First-principles data

According to BEEF-vdW, Fe2CuAl3 (P4/mmm) has a net magnetization of 0.00 μB/atom.

At the r2SCAN meta-GGA level, tetragonal CoNbSi2Ti (I-4m2) (at p = 5 GPa) shows a net magnetization of 0.47 μB/atom.

According to HSE06 hybrid DFT, L10 iron platinum (ε_[100] = +1%, uniaxial) has a net magnetization of 1.84 μB/atom. In experiments on unstrained FePt (P4/mmm), the net moment is 1.7 μB/atom.

At the DFT (PBEsol) level, NaFeSe3 (R-3) shows a net magnetization of 0.00 μB/atom.

At the r2SCAN meta-GGA level, hexagonal CrHf2N (P63/mmc) (remark: not the ground state) shows a net magnetization of 0.62 μB/atom.

At the HSE06 hybrid DFT level, FeGa2Al6 (P-62m) shows a net magnetization of 0.05 μB/atom.

According to WC, trigonal Li2NiO2 (P-3m1) has a net magnetization of 0.40 μB/atom.

At the DFT (PBEsol) level, tetragonal GeMg4Mn4Si3 (I4mm) (+1.5% axial strain along [110] at fixed cross-section) (remark: not the ground state) shows a net magnetization of 0.57 μB/atom.

According to DFT-LDA, cubic Heusler GaMn3 (remark: not the ground state; doubtful) has a net magnetization of 0.03 μB/atom. Experiment gives GaMn3 (cubic D0_3, Fm-3m) a saturation moment per atom of 0.133 μB (film, 300 K, on V-buffered MgO, possible atomic disorder).

At the r2SCAN+SOC level, FePtSi2 (P4/mmm) shows a net magnetization of 0.40 μB/atom.

According to BLYP, VPd2Al (Fm-3m) (on the lattice of VNi2Al) has a net magnetization of 0.39 μB/atom.

According to HSE06 hybrid DFT, monoclinic Br6Pb2V (C2/m) has a net magnetization of 0.33 μB/atom.